At the rev-vdW-DF2 level, VTiNbS6 (R3, No. 146) (in the unit cell of VHfNbS6) shows a net moment of 0.2 μB per atom.
According to HSE06 hybrid DFT, MnPdSeS3 (Cm, No. 8) (ε_[010] = +0.8%, uniaxial) has a theoretical band gap of 0.0 eV.
At the BEEF-vdW level, HfMnRhGe (F-43m, No. 216) (remark: without LO-TO splitting) shows a top optical phonon of 231 cm⁻¹.
According to r²SCAN+SOC, Mo2As2P (Cm, No. 8) has a density of states within about 0.2 eV of the Fermi level of 0.263 states/eV per atom.
At the HSE06 hybrid DFT level, AuNaS (Cmcm) shows a theoretical band gap of 3.0 eV.
According to HSE06 hybrid DFT, ordered Cd0.125Mg0.875S0.75Se0.25 (P3m1, No. 156) ((0001)-plane biaxial strain: +3%) has a volume of 25 Å³ per atom.
At the mBEEF level, inverse perovskite Ca3SnO (at 0.5 gigapascals) shows a volume of 23 Å³ per atom. When Ca3SnO (Pm-3m) at ambient pressure is measured, the volume is 22.59 Å³/atom (diffraction).
According to WC, Pb2SnNb3O9 (Cmmm, No. 65) has a density of states within about 0.4 eV of the Fermi level of 0.377 states/eV per atom.
According to HSE06+D3, ordered In0.5Ga0.5Cl3 (C2, No. 5) (in the unit cell of InAlCl6) has a theoretical smallest direct gap of 5.320 eV, a shear modulus (Hill average) of 7.54 GPa, a Young's modulus (Hill average) of 19.53 GPa and a Poisson's ratio (Hill average) of 0.295.
At the DFT (PBEsol) level, delafossite ScCuO2 (R-3m, No. 166) (remark: doubtful) shows a hole mass (harmonic mean over directions) of 0.900 m_e.
According to r2SCAN meta-GGA, W4BC (P2/c, No. 13) has a density of states within about 0.4 eV of the Fermi level of 0.420 states/eV per atom.
At the MVS level, CrPd9Ag2 (P4/mmm, No. 123) (AFM, alternating (001) planes) (remark: doubtful) shows a net moment of 0.0 μB per atom.
According to DFT (PBEsol), ScTaCo4Ga2 (P-6m2, No. 187) has a density of states within about 0.2 eV of the Fermi level of 0.986 states/eV per atom, a spin polarisation near the Fermi level of -17.56 % and a largest spin moment on one atom of 0.323 μB.
At the PBEsol+SOC level, CuPtAgAl (F-43m) shows a density of states within about 0.2 eV of the Fermi level of 0.333 states/eV per atom.
At the mTASK level, tetragonal BiOBr (P4/nmm, No. 129) ((001)-plane biaxial strain: -1.5%) shows a hole mass (harmonic mean over directions) of 1.104 m_e and a median energy of the optical transitions of 7.349 eV.
At the r2SCAN meta-GGA level, BaGa4O7 (Pmn21) shows a lattice constant a of 13.14 Å, a lattice constant b of 5.242 Å, a lattice constant c of 4.983 Å, a density of 5.112 g/cm³ and a mean distance to the nearest neighbour of 1.897 Å.
At the AM05 level, SrPd4O8 (R-3m, No. 166) ((0001)-plane biaxial strain: +3%) (remark: doubtful: the average over energy may be far from the value at the Fermi level itself, and can even change the other way) shows a density of states within about 0.4 eV of the Fermi level of 0.744 states/eV per atom.
According to HSE06+D3, monoclinic benzene (C6H6) has a mean electron mass of 1.44 electron masses.
According to HSE06 hybrid DFT, Ti3TaTl2C2 (P3m1) (at 1.5 GPa) has a volume of 15 Å³ per atom.
At the PET-MAD-S 1.6 (machine-learned potential) level, Cd3NbAu4 (P4/mmm, No. 123) shows a volume of 18 Å³ per atom.
At the DFT (PBEsol) level, KGaTe2 (Cccm, No. 66) (remark: without LO-TO splitting) shows a top optical phonon of 233 cm⁻¹.
At the r2SCAN meta-GGA level, BaYFe4P4 (P4/mmm, No. 123) (at 3 gigapascals) shows a volume of 15 Å³ per atom.
At the HSE06 hybrid DFT level, ordered Lu2Sn0.5Si0.5S (I-4m2, No. 119) (in the unit cell of Y4SnSiS2) shows a density of states within about 0.2 eV of the Fermi level of 0.095 states/eV per atom.
According to DFT (PBEsol), YPtMn (Pmma, No. 51) (remark: not the ground state) has an energy of formation of -0.4 eV per atom.